Computed values

PET-MAD-S 1.6 (machine-learned potential) run on Al1 As1 Ga1 Sb1 (space group Cm) finished: min. optical phonon freq. at Γ (imag. as negative) = 39.04 cm-1
rVV10 run on O2 Te1 (space group C2/c), Sc atom occupying a Te lattice site (ScTe), site fraction 1/8 finished: substitutional energy = -4.61 eV
HISS run on Pd2SeS3 (space group Pc) finished: computed electronic band gap = 1.38 eV
PBEsol+D3(BJ) run on Cl1 Sb1 Se1 (space group P21/m), two-dimensional structure, 1L finished: computed minimum direct band gap = 1.454 eV
r²SCAN run on Co3 W1 (space group Pmmn) finished: V/N = 11.4 Å3/atom; vs lab value: Co3 W1 (P63/mmc): volume = 11.69 Å³/atom (diffraction)
HSE run on Fe4 Hf1 Ta1 (space group F-43m) finished: D(E) averaged from about 0.4 eV below to about 0.4 eV above EF = 0.390 states/eV per atom, degree of spin polarisation around EF = 54.86 %, shear modulus (VRH average) = 92.49 GPa, VRH Young's modulus = 231.5 GPa, C11 = 285.4 GPa, C12 = 90.29 GPa
MS1 run on Ag2 Na1 Se2 Tl1 (space group P-3m1), (11-20)-oriented surface, 8.9 Å thin film finished: valence band maximum below the vacuum level = 4.46 eV
PET-OMat-S (machine-learned potential) run on Nb1 Ta1 Te8 V1 W1 (space group Cm) (remark: doubtful: it includes the strain energy of another functional's geometry) finished: ΔEf = -0.30 eV per atom
optB88-vdW run on Au5 Sb3 (space group Pmm2), P atom occupying a Sb lattice site (PSb) (site 1 of 3), site fraction 1/12 (remark: doubtful) finished: D(E) averaged from about 0.4 eV below to about 0.4 eV above EF = 0.324 states/eV per atom
GGA-PBEsol run on Ni1 Se2 (space group I41/amd), (001)-oriented surface, 9.7 Å thin film finished: electron work function = 4.89 eV
HSE run on As1 Cl1 Sr2 (space group R-3m), (11-20)-oriented surface, 4.5 Å thin film finished: mean nearest-neighbor separation = 2.888 angstrom, film thickness (nucleus to nucleus) = 2.306 angstrom, shortest interatomic contact = 2.870 angstrom
GGA-PBEsol run on Al2 Mg3 Pt3 (space group P63/mcm), Pb atom occupying a Mg lattice site (PbMg), site fraction 1/12 finished: substitutional energy = 0.89 eV
HSE run on Al2 O1 Ti6, (0001)-oriented slab, roughly 9 angstroms thick, using the ordered phase's crystallographic axes, outermost titanium atoms replaced by tin finished: electron work function = 4.21 eV
r²SCAN run on Co2 Ni1 (space group I41/amd), (001)-oriented surface, 15.5 Å thin film finished: computed electronic band gap = 0.00 eV
HSE run on La6GeTe5 (space group C2/m), Br substituting for Te (site 3 of 3), 1 in 15 finished: substitutional energy = 0.65 eV
r²SCAN run on Co5GeSi4 (space group P4/m), (110) surface, 9.1 Å film finished: computed electronic band gap = 0.00 eV
PET-MAD-S 1.6 (machine-learned potential) run on Ag2 Hg1 Se2 Sn1 Te2 (space group Fmm2), Bi atom occupying a Hg lattice site (BiHg), site fraction 1/4 finished: substitutional energy = 0.30 eV
r2SCAN+D3(BJ)-ATM run on Sr3MoO6 (space group R-3), K substituting for Sr, 1 in 12 finished: net magnetic moment of the simulation cell (spin only) = 1 μ_B, maximum local spin moment = 0.532 μ_B
r2SCAN+D4 run on Al2 Te5 (space group C2/m), two-dimensional structure, thickness of 3 layers finished: electron affinity = 3.67 eV
HSE06+D3 run on Mo1 S3 Se1 W1 (space group Pmn21), two-dimensional structure, thickness of 3 layers (remark: doubtful) finished: valence band maximum below the vacuum level = 6.12 eV
r²SCAN run on TiNb7 (space group I4/mmm), (100) surface, 11.5 Å film finished: electron work function = 4.58 eV
r²SCAN run on B12 Yb1 (space group Fm-3m), (001)-oriented surface, 3.7 Å thin film finished: mean nearest-neighbor separation = 1.734 angstrom, film thickness (nucleus to nucleus) = 2.451 angstrom, shortest interatomic contact = 1.648 angstrom
rev-vdW-DF2 run on Al2 Ba1 Sn2 (space group P4/nmm), (100)-oriented surface, 7.6 Å thin film (remark: doubtful) finished: D(E) averaged from about 0.2 eV below to about 0.2 eV above EF = 0.360 states/eV per atom
r²SCAN run on BaSrScTiO6 (space group F-43m) finished: ΔEf = -3.25 eV per atom
GGA-PBEsol run on C1 Mo2 (space group Pnnm), (010)-oriented surface, 5.2 Å thin film finished: electron work function = 3.75 eV; vs lab value: C1 Mo2 (phase not stated): work function = 4.74 eV
HSE run on Al2 C5 Hf2 Zr2 (space group Cm), Fe atom occupying an Al lattice site (FeAl) (4-fold site), site fraction 1/6 finished: D(E) averaged from about 0.4 eV below to about 0.4 eV above EF = 0.225 states/eV per atom
rev-vdW-DF2 run on Ca1 P2 Pd4 (space group P42/mnm), (001)-oriented surface, 3.7 Å thin film (remark: doubtful: it includes the strain energy of another functional's geometry) finished: γ_surf = 1.36 J/m^2
PBEsol+DMFT run on cubic Hf3N4 (space group I-43d), Pd substituting for Hf, 1 in 12 finished: largest long-lived d-shell local moment in the paramagnetic state = 0.133 μ_B, largest instantaneous d-shell magnetic moment = 0.959 μ_B
GGA-PBEsol run on Ce2NiGa10 (space group I4/mmm), neutral Ga interstitial, 26-atom cell finished: D(E) averaged from about 0.4 eV below to about 0.4 eV above EF = 1.457 states/eV per atom, maximum local spin moment = 0.557 μ_B
GGA-PBEsol run on Ca2 Cu1 P3 Pt7 (space group I-4m2), neutral vacant Ca site (VCa), 26-atom simulation cell, with respect to the elemental phases finished: formation energy = 3.84 eV
HSE run on Ni3 Pt3 Ti2 (space group Pmmm) finished: D(E) averaged from about 0.4 eV below to about 0.4 eV above EF = 0.285 states/eV per atom
GGA-PBEsol run on Cd2 Mg2 O5 Zn1 (space group Cm) (remark: doubtful) finished: orientationally averaged effective hole mass (harmonic average) = 0.629 m₀